Simulation summary

## orthorhombic TiHf2O6 (Immm)
SevenNet-0 (machine-learned potential) results
volume: 10.4 Å³/atom

## hcp Tm, under uniaxial strain of -1% in the [11-20] direction
DFT (PBEsol) results
volume: 30.9 Å³/atom
measured: unstrained Tm (P63/mmc): volume = 30.27 Å³/atom (diffraction)

## rhombohedral Fe2BiRuO6 (R3)
PET-OMat-S (machine-learned potential) results
remark: not the ground state
volume: 12.3 Å³/atom

## trigonal SrGeMoO6 (P312), -1.5% equibiaxial strain in (11-20)
DFT (PBE) results
volume: 13.6 Å³/atom

## monoclinic FeMn3P4 (Pm), +1.5% equibiaxial strain in (010)
DFT (PBE) results
volume: 11.9 Å³/atom

## PbCd2SeTe2 (Imm2), at 4 GPa
DFT (PBEsol) results
volume: 32.8 Å³/atom

## orthorhombic Zn3STe2 (C222), +1.2% equibiaxial strain in (001)
MACE-MPA-0 (machine-learned potential) results
volume: 26.7 Å³/atom

## trigonal ordered InTe0.25Se0.375S0.375 (P3m1), under uniaxial strain of -0.8% in the [1-100] direction
PET-MAD-S 1.6+D3(BJ) (machine-learned potential) results
volume: 29.5 Å³/atom